Calculated properties

formula & symmetry & case & theory & result & experimental value \\
\hline
antiperovskite Mn$_3$HgN & Pm$\bar{3}$m, #221 & - & DFT-r2SCAN & largest atomic moment 3.42 μB; magnetisation 0.61 T; size of the spin polarisation at Fermi level 32 %; lead of parallel spins over the best other order -29 meV per magnetic atom & - \\
Mo$_2$AlGe$_3$ & P1, #1 & - & DFT-r2SCAN & magnetic moment 0.00 μB/atom & - \\
TeO$_2$ & P2$_1$/c, #14 & - & r2SCAN+D4 & bulk modulus 29 GPa & TeO2 (tetragonal, P41212): bulk modulus = 46.75 GPa (298 K, isothermal, Hill average from single-crystal constants, ultrasonic pulse) \\
W5AuBi & P3m1 & - & DFT-r2SCAN & magnetic moment 0.00 μB/atom & - \\
SrTiO & P2/c, #13 & - & DFT-r2SCAN & magnetic moment 0.00 μB/atom & - \\
Pd$_2$Se & Pnma, #62 & - & DFT-r2SCAN & magnetic moment 0.00 μB/atom & - \\
CaAgCoF$_6$ & Pmmm, #47 & - & r2SCAN+U & largest atomic moment 3.12 μB; magnetisation 0.00 T; lead of parallel spins over the best other order -48 meV per magnetic atom & - \\
KCoSe2 & C2/c & - & r2SCAN+rVV10 & magnetic moment 0.00 μB/atom & - \\
SbAsTe3 & C2/m & - & r2SCAN+rVV10 & shear modulus 17 GPa; Young's modulus 42 GPa & - \\
VMn$_3$C & Pm$\bar{3}$m, #221 & (210) slab & DFT-r2SCAN & surface energy 2.05 J/m2 & - \\
MoPO4 & Cmcm & - & DFT-r2SCAN & magnetic moment 0.00 μB/atom & - \\
Cs4NaPbNS3 & P-1 & - & DFT-r2SCAN & formation energy -0.96 eV/atom & - \\
Sc$_2$O$_2$Se & P$\bar{3}$m1, #164 & - & AFQMC on cohesion (against r2SCAN+rVV10) & correction by AFQMC to the cohesive energy -0.24 eV per atom & - \\
Sc$_2$Ge & Pnma, #62 & - & DFT-r2SCAN & density 4.31 g/cm³; energy above competing phases 57 meV/atom; cohesive energy 4.74 eV/atom; states at Fermi level 0.44 per eV per atom & - \\
RuSb$_2$O$_6$ & P4$_2$/mnm, #136 & (001) slab & DFT-r2SCAN & work function 4.63 eV & - \\
CaSeO$_4$ & Cmcm, #63 & - & DFT-r2SCAN & magnetic moment 0.00 μB/atom & - \\
La2TiO5 & C2/m & - & DFT-r2SCAN & volume 15.0 Å³/atom & La2TiO5 (Pnma): volume = 15.47 Å³/atom (diffraction) \\
PoTeSe & Pmn2$_1$, #31 & (001) slab & r2SCAN+rVV10 & surface energy 0.17 J/m2 & - \\
WTc$_2$O$_6$ & P4$_2$/mnm, #136 & - & r2SCAN+U & bulk modulus 255 GPa & - \\
B20 CoSi & - & - & revTPSS & formation energy -0.73 eV/atom & formation enthalpy = -100.4 kJ/mol (298 K) \\
Fe$_4$Co$_9$Be$_3$ & P4/mmm, #123 & - & revTPSS & volume 10.1 Å³/atom & - \\
CaYNiFeO$_6$ & Pc, #7 & - & r2SCAN+U & electron mass in the lightest direction 0.71 mₑ; electron mass in the heaviest direction 1.23 mₑ; density-of-states mass of the electrons 1.88 mₑ; electrons' distance to the next band at their edge 0.32 eV; electrons' least distance to the next band, among the states near their edge 0.05 eV; distance from the electrons' edge to the other spin's 1.33 eV & - \\
Cu$_4$MgO$_3$ & Pm, #6 & - & DFT-r2SCAN & calculated band gap 0.00 eV & - \\
VWN$_3$ & R$\bar{3}$, #148 & - & r2SCAN+rVV10 & formation energy -0.70 eV/atom & - \\